Simulation summary

FeAlO₂Cl₂ (#25), isolated sheet, 2-layer stack by rev-vdW-DF2 (remark: not the ground state; doubtful) → DOS near EF (about ±0.2 eV) 0.569 states/eV per atom
Mg₂BiSb₃O₁₂ (#35) by HSE03 → calculated energy band gap 1.92 eV
Mg2Ir5CoB2 (P4/mbm) by PET-OMat-S (machine-learned potential) → volume 12.9 Å³ per atom
CaSb2 (P21/m), (010) surface, 4.3 Å film by WC (remark: doubtful) → electron work function 3.84 eV
W₂NiAl₅ (#123) by DFT (PBE) (remark: doubtful) → DOS near EF (about ±0.4 eV) 0.479 states/eV per atom, electron spin polarization in an energy window around EF -17.82 %
Zr₆CN₅(100) surface (#12), 9.7 Å thick film by DFT (LDA) → nearest-neighbor distance averaged over all atoms 2.198 Å, slab thickness between the outermost nuclei 7.877 Å, shortest nearest-neighbor distance 2.152 Å
CrTaO4 (Cmmm), (010) surface, 9.8 Å film by DFT (PBE) → electron work function 5.43 eV
TaVN₂ (#187) by MACE-MPA-0 (machine-learned potential) → Voigt–Reuss–Hill shear modulus 104.9 GPa, Young's modulus E in the Hill approximation 276.9 GPa, elastic stiffness constant C11 456.5 GPa, elastic stiffness constant C12 178.6 GPa, elastic stiffness constant C13 125.6 GPa, elastic stiffness constant C33 529.7 GPa
MgZnSe₂ (#186), antimony substitutional on magnesium (Sb(Mg)), Sb doping level: 25% by vdW-DF-C09 (remark: doubtful) → total spin magnetic moment of the cell 0.469 Bohr magnetons, largest on-site spin moment 0.264 Bohr magnetons
WRuO₄ (#113), fluorine substitutional on oxygen (F(O)) (next to 2 Ru and 1 W), 1/16 substitution by DFT (PBEsol) → a-axis lattice constant 4.817 Å, c lattice constant 5.623 Å, average nearest-neighbor distance at the 3-coordinate dopant site 2.139 Å, volumetric strain based on volume per atom 1.645 %
Pd2SiGe (P21), (001) surface, 21.4 Å film by DFT (r2SCAN) → calculated energy band gap 0.00 eV
Si₃GeO₈ (#1), neutral germanium-on-silicon antisite defect (Ge(Si)) (site 2 of 3), 24-atom cell, chemical potentials of the pure elements by DFT (PBEsol) → formation enthalpy 3.65 eV
RuTeSe (#31) by r2SCAN+rVV10 → calculated energy band gap 0.72 eV
GeSiO₄(100) surface (#65), 12.3 Å thick film by SevenNet-0 (machine-learned potential) → surface energy 1.03 J/m2
FeB4 (Pnnm), (010) surface, 7.9 Å film by DFT (LDA) (remark: doubtful) → DOS near EF (about ±0.2 eV) 0.372 states/eV per atom
Li₃Ag₂F₅ (#71) by DFT (PBEsol) → enthalpy of formation -2.09 eV/atom
NaMo₃S₃(0001) surface (#176), 8.9 Å thick film by DFT (LDA) (remark: doubtful: the gap is so narrow that the bands may be crossed or inverted) → calculated energy band gap 0.13 eV
In₃GaAs₂Sb₂(010) surface (#8), 11.0 Å thick film by hybrid DFT (HSE06) → IP 5.07 eV
NbMn, (010) thin film, slab thickness ca. 11 Å, Miller indices {110} in the underlying cubic lattice, Ti substitution at the outermost Mn positions by vdW-DF-cx → electron work function 4.29 eV
In₄TeSe₂S (#156), arsenic substitutional on selenium (As(Se)) (site 2 of 2), 1/8 substitution by PET-OMat-S+D3(BJ) (machine-learned potential) → ΔE_sub 1.35 eV
ZnP₂ (#92) by GLLB-SC → calculated lowest direct bandgap 2.498 eV [experimental value: smallest direct gap = 2.46 eV (optical spectra)]
WMoSe3Te (C2/m) by r2SCAN+D3(BJ) → volume 21.8 Å³ per atom
W3Mo5 (C2/m), neutral Mo-on-W antisite (next to 4 Mo and 4 W), 32-atom cell by DFT (PBEsol) → avg. 1NN radial relaxation around the defect (+ outward, − inward) -0.003 Å, largest displacement of a host atom 0.004 Å
PdPt₃Ge₂Si₂ (#6) by vdW-DF-cx (remark: doubtful: it includes the strain energy of another functional's geometry) → enthalpy of formation -0.52 eV/atom
Al2PAs (P3m1), (11-20) surface, 9.9 Å film by hybrid DFT (HSE06) → IP 6.02 eV
rock salt MgO by DFT (PBEsol) → highest Gamma-point phonon wavenumber of the calculated cell 534.7 cm-1
RuFe₂Ni(110) surface (#123), 8.4 Å thick film by DFT (PBEsol) → electron work function 4.60 eV
2H-CuGaO₂(10-10) surface, 12.7 Å thick film by B3LYP+D4 → calculated lowest direct bandgap 3.165 eV [experimental value: bulk CuGaO2 (Pna21): band gap = 1.47 eV (powder, diffuse reflectance absorption edge)]
Ga₃Te₂Se (#12), isolated sheet, 2-layer stack by PBE+D3(BJ) → calculated energy band gap 1.31 eV [experimental value: Ga3Te2Se (alloy, C2/m): band gap = 1.78 eV (nanostructure, room-temperature photoluminescence)]
ZrTi₂Se₆, isolated sheet by RPBE → electron work function 5.23 eV
AlPO₄(001) surface (#4), 9.0 Å thick film by DFT (PBE) → IP 7.82 eV
GeSi₅N₈ (#82), neutral nitrogen vacancy defect (v(N)) (next to 1 Ge and 2 Si), supercell size: 28 atoms by DFT (LDA) → avg. 1NN radial relaxation around the defect (+ outward, − inward) -0.093 Å, largest displacement of a host atom 0.345 Å